Calculated properties

Q: What does HSE give for tetragonal silver beryllium aluminum telluride (AgBe2AlTe4) (space group I-42m, #121)?
A: The volume is 26.4 Å³ per atom.

Task: estimate the GGA-PBEsol result for tetragonal Ru6Ag6ZnAlGe2Si2 (space group P4mm, #99).
Answer: volume 14.3 Å³ per atom

Task: estimate the r²SCAN result for monoclinic LiVO3 (space group C2/c, #15).
Answer: volume 11.6 Å³ per atom

Q: What does r²SCAN give for tetragonal lanthanum nickel sulfide (La3Ni2S7) (space group I4/mmm, #139)?
A: The volume is 20.1 Å³ per atom.

Task: estimate the r²SCAN result for tetragonal Al2CTe (space group I-42d, #122).
Answer: volume 18.7 Å³ per atom

Q: What does HSE06+D3 give for CuNb2HS4 (space group Pmma)?
A: The volume is 14.8 Å³ per atom.

Q: What does r²SCAN+rVV10 give for cubic Cd8Te7Se (space group F-43m, #216)?
A: The volume is 33.8 Å³ per atom.

Experimentally, Ta2O5 (Pmmm) has a volume of 12.73 Å³/atom (diffraction).
Q: What does r²SCAN+U give for B-Ta2O5 (space group C2/c) (no spin)?
A: The volume is 12.0 Å³ per atom.

Task: estimate the r²SCAN+rVV10 result for trigonal CuGaSiP2S (space group P3_1, #144).
Answer: volume 18.3 Å³ per atom

Q: What does r²SCAN give for LaScGaN3 (space group Cc)?
A: The volume is 15.2 Å³ per atom.

Q: What does r²SCAN give for hexagonal intermetallic ScZrTc4 (space group P6_3mc, #186)?
A: The volume is 16.9 Å³ per atom.

In the lab, KAgSe (P4/nmm) shows a volume of 25.84 Å³/atom (diffraction).
Task: estimate the r²SCAN+rVV10 result for KAgSe (space group Cmcm).
Answer: volume 28.2 Å³ per atom

Task: estimate the r²SCAN result for tetragonal titanium vanadium carbide (Ti4VC5) (space group I4/m, #87).
Answer: volume 9.8 Å³ per atom

Task: estimate the r²SCAN+rVV10 result for Cu2CdSnTe3S (space group Cm).
Answer: volume 27.3 Å³ per atom

Experiment gives FeSb2 (Pnnm) a volume of 20.94 Å³/atom (diffraction).
Task: estimate the r²SCAN result for FeSb2 (space group Pnnm) (no spin).
Answer: volume 19.8 Å³ per atom

Task: estimate the r²SCAN result for trigonal intermetallic Hf2Pt4InSn (space group P-3m1, #164).
Answer: volume 18.5 Å³ per atom

Measurements on WO2 (P21/c) find a volume of 11.09 Å³/atom (diffraction).
Task: estimate the HSE result for tetragonal tungsten oxide (WO2) (space group I4/m, #87) (spin-restricted).
Answer: volume 12.5 Å³ per atom

Task: estimate the r²SCAN result for monoclinic GeNb9O9Br20F (space group Cm, #8).
Answer: volume 24.7 Å³ per atom

Q: What does HSEsol give for monoclinic BaBiScHfS6 (space group Pc, #7)?
A: The volume is 23.1 Å³ per atom.

Q: What does r²SCAN give for rhombohedral MgBe2Ti5CN6 (space group R3m, #160)?
A: The volume is 9.0 Å³ per atom.

Task: estimate the r²SCAN result for monoclinic manganese nickel gallium boride (Mn2NiGa2B2) (space group P2/m, #10).
Answer: volume 10.5 Å³ per atom

Q: What does HSEsol give for triclinic Rb4LiSn8TeI3Br8Cl8 (space group P1, #1)?
A: The volume is 34.0 Å³ per atom.

Q: What does vdW-DF-cx give for monoclinic Ta3SeS8 (space group P2_1/m, #11)?
A: The volume is 18.5 Å³ per atom.

Q: What does r²SCAN+rVV10 give for monoclinic RbTiO(NO3)3 (space group P2_1/c, #14)?
A: The volume is 14.3 Å³ per atom.